When Na2TlNbO4 [I-42m] (+1% biaxial strain in the (110) plane) is calculated with GGA-PBEsol, the directional harmonic mean hole mass ⟨1/mh*⟩⁻¹ is 2.030 m₀, the strain energy is 0.334 meV atom⁻¹ and the mean in-plane normal stress in the tension-positive convention is 0.401 GPa.
Experimentally, WRh3 (P63/mmc) has a volume of 14.00 Å³/atom (diffraction). We ran vdW-DF-cx on cubic WRh3 [Pm-3m] and found that its atomic volume is 14.1 Å3/atom.
We ran GGA-PBEsol on triclinic CaMgMo2N6 [P1] (under biaxial strain of +1% in the (010) plane) (remark: doubtful: it relaxed to a cell whose proportions differ from the given one's by over 8%) and found that its atomic volume is 14.0 Å3/atom.
When hexagonal V3CoN2 [P63/mmc] (constrained to the V3ZnN2 lattice) is calculated with r²SCAN (remark: doubtful), the electronic density of states near the Fermi level (within about 0.4 eV) is 0.770 states/eV per atom, the spin polarization around the Fermi energy is -5.93 % and the largest on-site spin moment is 1.856 Bohr magnetons.